DFT results

A two-dimensional (2D) nanosheet of ordered GeSe<sub>0.5</sub>Te<sub>0.5</sub> (both in-plane lattice constants changed by +1%) was studied in HSE06@PBE, where its theoretical energy band gap equals 1.0 eV.
HgCdMgSe<sub>3</sub> (space group P3m1) ((11-20) in-plane biaxial strain of -0.8%) was studied in HSE06@PBE, where its theoretical energy band gap equals 1.0 eV.
LaTiNO2 (space group Pmma) (at 15 GPa) was studied in PBE, where its average volume per atom equals 12 Å^3/atom.
Ge<sub>2</sub>N<sub>2</sub>O (space group Cmc2<sub>1</sub>) was studied in PBEsol, where its average volume per atom equals 14 Å^3/atom. Measurements on Ge2N2O (Cmc21) find a volume of 13.68 Å³/atom (diffraction).
HgSnN2 (space group R3m) (-1.2% uniaxial strain along [11-20]) was studied in PET-MAD-S 1.6 (machine-learned potential), where its average volume per atom equals 16 Å^3/atom.
Within PBEsol, Sn<sub>2</sub>Y (space group Cmce) is found to have an average volume per atom of 26 Å^3/atom.
Within PET-OMAD-S (machine-learned potential), ordered Al<sub>0.25</sub>Ga<sub>0.75</sub>As (space group Cm) (Cm-ordered, unlike-pair fraction 46%) is found to have an average volume per atom of 23 Å^3/atom.
Within r2SCAN, ordered TiVSi<sub>1.5</sub>Ge<sub>0.5</sub> (space group Pm) is found to have a formation energy per atom of -0.5 eV atom⁻¹.
Within PBEsol, Ag (space group Im-3m) is found to have an a-axis length of 3.223 Å, a density ρ of 10.70 g/cm3, a mean nearest-neighbour (NN) spacing of 2.791 Å and a minimum distance from Ag to any other atom of 2.791 Å. Experiment gives Ag (Fm-3m) a density of 10.5 g/cm³ (pure).
Within PBE, ordered W<sub>0.5</sub>Mo<sub>0.5</sub>Co<sub>3</sub> (space group P-6m2) (+2% axial strain in the [0001] direction) is found to have a net magnetic moment μ of 0.2 μ_B/atom.
Within PET-OMat-S (machine-learned potential), cadmium germanium nitride (CdGeN<sub>2</sub>) (space group P3m1) is found to have a formation energy per atom of 0.3 eV atom⁻¹.
SnTi<sub>2</sub>Ba<sub>3</sub>O<sub>9</sub> (space group Pmm2) (uniaxial [100] strain of +1.6%, laterally clamped) was studied in SevenNet-0 (machine-learned potential), where its energy difference ΔE with respect to the unstrained lattice equals 2.661 meV atom⁻¹ and its longitudinal stress in uniaxial tension (+) or compression (−) equals 3.740 GPa.
Within PBEsol, ordered AlP<sub>0.5</sub>As<sub>0.5</sub> (space group R3m) is found to have a lowest zone-center optical phonon frequency (negative if imaginary) of 85.27 1/cm.
hafnium trisulfide (HfS<sub>3</sub>) (space group P2<sub>1</sub>/m) ((001) in-plane biaxial strain of +1.5%) was studied in PBE+D3(BJ), where its energy difference ΔE with respect to the unstrained lattice equals 3.942 meV atom⁻¹ and its mean in-plane stress σ<sub>∥</sub> (positive = tensile) equals 2.177 GPa.
Within PET-MAD-S 1.6 (machine-learned potential), PbKIClBr (space group Pmmm) is found to have a lowest zone-center optical phonon frequency (negative if imaginary) of -66.03 1/cm.
ScBi<sub>2</sub>Ag<sub>3</sub>Se<sub>6</sub> (space group P-3m1) was studied in PBE (remark: doubtful), where its m<sub>h</sub>* (harmonic average over directions) equals 0.317 mₑ.
Within PBEsol, magnesium telluride (MgTe) (space group Fm-3m) is found to have a theoretical minimum direct energy gap of 2.248 eV. Measurements on MgTe (zincblende, F-43m) find a band gap of 3.4 eV (direct, low temperature).
ordered AlAs<sub>0.5</sub>Sb<sub>0.5</sub> (space group Cm) was studied in PBE+D3 (remark: doubtful: it includes the strain energy of another functional's geometry), where its energy difference ΔE with respect to the Cm arrangement having 61% dissimilar-atom pairs equals 14.11 meV atom⁻¹.
VWN2 (space group Pmm2) (+0.8% biaxial strain in the (001) plane) was studied in SevenNet-l3i5 (machine-learned potential), where its energy difference ΔE with respect to the unstrained lattice equals 2.319 meV atom⁻¹ and its mean in-plane stress σ<sub>∥</sub> (positive = tensile) equals 4.769 GPa.
ordered Hf<sub>0.5</sub>Ti<sub>0.5</sub>GeSi (space group C2) ((001) in-plane biaxial strain of -1.2%) was studied in MACE-MPA-0 (machine-learned potential), where its average volume per atom equals 16 Å^3/atom.
Within MACE-MPA-0 (machine-learned potential), AlGa<sub>2</sub>As<sub>3</sub> (space group Cm) is found to have an average volume per atom of 24 Å^3/atom.
Within HSE06, NiCoPd<sub>2</sub>O<sub>4</sub> (space group C2/m) is found to have a largest on-site spin moment of 1.349 μ_B.
platinum disulfide (PtS<sub>2</sub>) (space group P-3m1) (-1.6% axial strain in the [1-100] direction) was studied in PBE+D3(BJ), where its mean transverse normal strain equals 0.739 %.
Within GW (G0W0 from PBE), zinc-blende germanium carbide (+1.2% axial strain in the [111] direction) is found to have a theoretical energy band gap of 2.3 eV.
1T-platinum diselenide (space group P-3m1) ((0001) in-plane biaxial strain of -3%) was studied in PBE+D3(BJ) (remark: without LO-TO splitting), where its highest Γ-point phonon frequency equals 222 1/cm.
Within r2SCAN, RuBiO<sub>3</sub> (space group Pm-3m) is found to have an average DOS within approximately ±0.2 eV of the Fermi level of 0.565 states/eV per atom, a spin polarisation in the vicinity of the Fermi level of -75.40 % and a largest on-site spin moment of 0.871 μ_B.
Zr<sub>3</sub>CaBa<sub>2</sub>O<sub>9</sub> (space group P-3m1) was studied in SevenNet-0 (machine-learned potential) (remark: without LO-TO splitting), where its highest Γ-point phonon frequency equals 793 1/cm.
Within PW91, NiPtAg<sub>4</sub>Li<sub>2</sub> (space group R-3m) (remark: doubtful: it includes the strain energy of another functional's geometry) is found to have a formation energy per atom of -0.1 eV atom⁻¹.
Au3NiSn4 (space group Pmma) was studied in PBEsol, where its formation energy per atom equals -0.2 eV atom⁻¹.
A two-dimensional (2D) nanosheet of CuSr<sub>2</sub>O<sub>2</sub>I<sub>2</sub> was studied in PBE, where its a-axis length equals 4.061 Å, its mean nearest-neighbour (NN) spacing equals 2.586 Å, its vertical height h between the lowest and highest atoms equals 6.889 Å, its minimum first-shell distance around I equals 3.373 Å and its longest center-to-vertex distance in the I coordination polyhedron equals 3.445 Å.
ordered CdS<sub>0.5</sub>Te<sub>0.5</sub> (space group P3m1) was studied in LDA, where its average volume per atom equals 28 Å^3/atom.
Within PET-OMAD-S+D3(BJ) (machine-learned potential), InBAsP (space group Pmn2<sub>1</sub>) ((001) biaxial strain, ε<sub>∥</sub> = -2.4%, ε<sub>⊥</sub> = 0) is found to have an energy difference ΔE with respect to the unstrained lattice of 14.77 meV atom⁻¹ and a mean in-plane stress σ<sub>∥</sub> (positive = tensile) of -5.742 GPa.